optB88-vdW run on MgSeO4 (I-4), Nb substituting for Se, 1 in 8 finished: net spin magnetisation per cell = 1 μ_B, highest spin moment of any atom = 0.202 μ_B
r2SCAN+SOC run on Ta2Al3 (Fdd2) (remark: doubtful: it includes the strain energy of another functional's geometry) finished: E_form = -0.26 eV per atom [experiment: Ta2Al3 (phase not stated): formation enthalpy = -94.6 kJ/mol (298 K, Knudsen effusion mass spectrometry)]
HSE06 run on Mg3La4 (Cmmm), neutral V_Mg defect (site 1 of 2), 28 atoms/cell finished: electronic DOS in a window of about ±0.4 eV centered on the Fermi energy = 1.078 states/eV per atom
revTPSS run on Hf4AlC2Te (P-6m2), neutral Hf_Al defect, 32 atoms/cell finished: electronic DOS in a window of about ±0.4 eV centered on the Fermi energy = 0.396 states/eV per atom
WC run on Ca2Ir2Ni (Immm), (100) surface, 10.8 Å slab (remark: doubtful) finished: electronic DOS in a window of about ±0.2 eV centered on the Fermi energy = 0.807 states/eV per atom
r²SCAN run on Hf2Se3 (P21/m), neutral Hf vacancy (site 1 of 2), 30-atom cell finished: average outward displacement of the defect's nearest neighbors = 0.009 Å, maximum host-atom displacement = 0.145 Å
r²SCAN run on Zn4B6O13 (I-43m), Se_O defect (4-fold site), 3.85% Se substitution finished: calculated widest DOS gap near the Fermi level E_F = 3.891 eV, calculated ε(lowest unoccupied) − ε(highest occupied) = 3.891 eV [experiment: undoped Zn4B6O13 (I-43m): band gap = 5.82 eV (powder, absorption spectroscopy)]
PBEsol run on Ca9In4 (I4/m) finished: lowest zone-centre optic mode frequency (negative when imaginary) = 49.74 cm^-1
PBEsol run on Cd2HgSeTe2 (C2), As_Te defect, 1 out of 8 finished: energy of substitution = 1.05 eV
LDA run on HfZrTiPdNi3As4 (P1), neutral As_i defect, supercell size: 33 atoms, reference: pure elements (remark: doubtful: it includes the strain energy of another functional's geometry) finished: formation energy E_f = 1.30 eV
r²SCAN run on La2Zr2O5Te2 (I4/mmm), (101) surface, 8.1 Å slab finished: electron affinity (EA) = 1.85 eV
r²SCAN run on rock-salt CdSe, Pt_Cd defect, 1 out of 27 finished: unit-cell edge length a = 5.678 Å, ⟨d_NN⟩ (dopant site, 6-fold coordination) = 2.583 Å, lattice volume change on a per-atom basis = -0.375 %
HISS+SOC run on AlSb (P42/mnm), (100) surface, 11.2 Å film finished: IP = 5.41 eV [experiment: AlSb (phase not stated): ionisation energy = 5.22 eV (photothreshold)]
PBEsol run on Cd3Hg2S4Se (I-4m2), (100) surface, 8.3 Å slab finished: IP = 5.59 eV
r²SCAN run on Ti3Nb2Al2 (R-3m), neutral Nb_Ti defect (next to 6 Al, 2 Nb and 6 Ti), 28 atoms/cell finished: electronic DOS in a window of about ±0.4 eV centered on the Fermi energy = 0.971 states/eV per atom
HISS run on Zr7TaC4N4 (Pm), Hf substituting for Zr (site 5 of 7), 7.14% Hf finished: electronic DOS in a window of about ±0.4 eV centered on the Fermi energy = 0.219 states/eV per atom